Calculated properties

Q: What does DFT-r2SCAN give for tetragonal MgIn2SiN4 [I-42m, tetragonal]?
A: The elastic tensor component C33 is 200.5 GPa, the elastic tensor component C44 is 117.0 GPa, the Hill-averaged Poisson ratio is 0.291, the longitudinal wave speed cL in a polycrystal is 6.989 km s⁻¹, the aggregate shear-wave velocity VS is 3.797 km s⁻¹ and the θD from elastic constants is 537.1 K.

Q: What does DFT-r2SCAN give for triclinic In3GaAl2N6 [P1, triclinic] (remark: doubtful)?
A: The orientationally averaged effective hole mass (harmonic average) is 0.403 m_e.

Q: What does r2SCAN+D3(BJ) give for triclinic C8H8Fe2N8O4S2 [P-1, triclinic] (remark: doubtful)?
A: The length of lattice vector b is 7.569 angstrom and the c lattice constant is 8.680 angstrom.

Q: What does DFT-PBEsol give for CsCl-type NiMn (+1% [001] uniaxial strain)?
A: The calculated band-gap energy is 0.00 eV.
In the lab, unstrained NiMn (L1_0, P4/mmm) shows a band gap of 0 eV (a metal, no gap).

Task: estimate the r2SCAN+rVV10 result for rhombohedral Sc2STe2 [R-3m, rhombohedral] (+1.6% (0001) biaxial strain).
Answer: V/N 26.8 Å³ per atom

Task: estimate the PET-OMat-S (machine-learned potential) result for tetragonal NpPSe [P4/nmm, tetragonal] (remark: without LO-TO splitting).
Answer: highest phonon wavenumber at q = 0 (without LO–TO splitting) 312 cm^-1

Task: estimate the SevenNet-l3i5 (machine-learned potential) result for tetragonal InGa2 [I4/mmm, tetragonal] (remark: doubtful: it relaxed to a cell whose proportions differ from the given one's by over 8%).
Answer: elastic tensor component C11 37.41 GPa, elastic tensor component C12 43.19 GPa, elastic tensor component C13 38.73 GPa, elastic tensor component C33 49.42 GPa and elastic tensor component C44 2.46 GPa

Task: estimate the DFT-HSE06 result for tetragonal LaIrFeB2 [I-4m2, tetragonal].
Answer: formation energy from the elements -0.35 eV per atom

Task: estimate the DFT-r2SCAN result for Hf3SnO8 [P-4m2] (remark: doubtful).
Answer: orientationally averaged effective hole mass (harmonic average) 1.796 m_e

Q: What does DFT-r2SCAN give for rhombohedral ordered Si0.2Ge0.8 [R-3m, rhombohedral] (at p = 4.5 GPa)?
A: The V/N is 21.1 Å³ per atom.

Q: What does DFT-r2SCAN give for VCoSi [R-3m] (remark: doubtful: the gap is so narrow that the bands may be inverted)?
A: The electron effective mass m* is 4.36 m_e.

Task: estimate the r2SCAN+SOC result for cubic PdAgZnAl [F-43m, cubic].
Answer: V/N 14.8 Å³ per atom

Q: What does PBEsol+DMFT give for trigonal NbVInC [P-3m1, trigonal]?
A: The largest long-lived d-shell local moment in the paramagnetic state is 0.219 μB, the largest unscreened (instantaneous) d-shell local moment is 1.821 μB and the mass enhancement factor is 1.199.

Q: What does AM05 give for trigonal Ti4Nb5 [P-3m1, trigonal]?
A: The calculated band-gap energy is 0.00 eV.

Q: What does LAK give for monoclinic Ba4Al2Ge2AsP [Pm, monoclinic]?
A: The V/N is 34.6 Å³ per atom.

Q: What does MACE-MPA-0 (machine-learned potential) give for rhombohedral VPbO2 [R-3m, rhombohedral] (remark: without LO-TO splitting)?
A: The highest phonon wavenumber at q = 0 (without LO–TO splitting) is 404 cm^-1.

Q: What does DFT-PBEsol give for Nb8Ta [I4/mmm]?
A: The V/N is 17.5 Å³ per atom.

Q: What does vdW-DF-cx give for tetragonal SnIn2Se2Te2 [I-4m2, tetragonal]?
A: The V/N is 29.5 Å³ per atom.

Task: estimate the DFT-HSE06 result for monoclinic NaZrPO5 [C2/c, monoclinic].
Answer: calculated band-gap energy 5.90 eV

Q: What does DFT-PBEsol give for cubic V7Cu [Im-3m, cubic]?
A: The lowest zone-center optical phonon frequency (negative if imaginary) is 130.6 cm^-1.

Task: estimate the GFN1-xTB (tight binding) result for rock-salt VN [Fm-3m] (at 12 GPa).
Answer: V/N 7.8 Å³ per atom
Experiment gives VN (Fm-3m) at ambient pressure a volume of 8.82 Å³/atom (293 K, diffraction).

Task: estimate the optB88-vdW result for cubic PdAgZnGa [F-43m, cubic].
Answer: density of states within about 0.2 eV of the Fermi energy 0.357 states/eV per atom and Fermi velocity averaged over the Fermi surface 9.376 10⁵ m/s

Task: estimate the BEEF-vdW result for tetragonal PbSnCdSe3 [I4mm, tetragonal].
Answer: V/N 28.4 Å³ per atom

Task: estimate the SCAN+rVV10 result for rocksalt neptunium arsenide.
Answer: V/N 23.9 Å³ per atom
Measurements on NpAs (Fm-3m) find a volume of 24.67 Å³/atom (diffraction).